Computed values

reaction W(OH)F₄* + H* → WF₄* + H₂O* on the W(110) surface
functional: rev-vdW-DF2
remark: this method missed its lab check; the saddle is only one stage's, and another may be higher; DFT didn't follow the whole path
activation energy E_a (reference: reactants adsorbed separately): 1.81 eV

production of OH⁻ plus RuCl by dissociative attachment of a free electron to vapor-phase RuCl(OH)
functional: B2GP-PLYP-D3(BJ)//ωB97X-D3(BJ)
remark: not checked against measurements
thermochemical onset at 0 K: 2.04 eV

Nb_Mo in free-standing monolayer MoSi₂N₄
functional: r2SCAN+rVV10 + SOC
remark: such values missed their lab check
acceptor level (0/-) above E_v: 0.46 eV
acceptor level (0/-) below E_c: 1.44 eV
ε(0/-1) − E_vac: -5.02 eV

dissociation of adsorbed CHCHCHCHCHCHCCH into adsorbed CHCHCHCHCHCHCC and H on Cu(111)
functional: r2SCAN+rVV10//rev-vdW-DF2
remark: the same calculation in rev-vdW-DF2 missed its lab check
intrinsic activation energy of the surface step, from the adsorbed reactant: 1.38 eV

gas-phase dissociative ionization e⁻ + V(vinyl)Cl3 → V(vinyl)Cl2 + Cl⁺ + 2 e⁻
functional: PBE0-D3(BJ)//ωB97X-D3(BJ)
remark: not checked against measurements
thermochemical onset at 0 K: 16.19 eV

an isolated pair of neutral Mn and Tc atoms, lowest electronic state found, relative to the separate atoms
functional: scalar-relativistic r2SCAN
remark: not checked against measurements; r2SCAN's free Tc atom has a configuration that isn't the lowest in CCSD(T)
interaction energy ΔE_int at 0.9 Å: 166.7 eV
interaction energy ΔE_int at 1 Å: 97.10 eV
interaction energy ΔE_int at 1.1 Å: 56.30 eV
interaction energy ΔE_int at 1.2 Å: 31.65 eV
interaction energy ΔE_int at 1.3 Å: 16.82 eV
interaction energy ΔE_int at 1.4 Å: 8.205 eV

HfRh3 (space group Pm-3m)
functional: PBEsol
a-axis lattice constant: 3.8951 angstrom
experiment: a = 3.912 Å (experimental value quoted from earlier work)

α-cristobalite SiO2(101) with 4.9 single silanols per nm², S atom (in a molecule with no bond to the surface; bonded to H and C; accepting an H bond from O) of intact adsorbed HexSH, coverage 0.61 per nm²
functional: r2SCAN on r2SCAN+rVV10 geometries
Bader charge on S in the ground state: -0.07 e
S Bader charge (core-hole state, incl. hole charge): -0.04 e
adsorbate Bader electron gain in the core-hole state (overstates charge transfer): 0.10